cubic K2TeBr6 (Fm-3m): theory against experiment

Lattice constant a. In the lab it is 10.746 Å (diffraction). Calculations give 10.76 Å with DFT (r2SCAN), 10.87 Å with hybrid DFT (HSE06) and 10.96 Å with DFT (PBE).

Volume. In the lab it is 34.47 Å³/atom (diffraction). Calculations give 36.54 Å³/atom with DFT (PBE), 33.34 Å³/atom with PET-OMAD-S (machine-learned potential), 33.33 Å³/atom with DFT (PBEsol), 35.7 Å³/atom with hybrid DFT (HSE06), 34.6 Å³/atom with DFT (r2SCAN), 33.27 Å³/atom with r2SCAN+rVV10, 34.14 Å³/atom with MACE-MPA-0+D3(BJ) (machine-learned potential), 34.43 Å³/atom with PET-MAD-S 1.6 (machine-learned potential), 37.03 Å³/atom with MACE-MPA-0 (machine-learned potential) and 33.64 Å³/atom with vdW-DF-cx.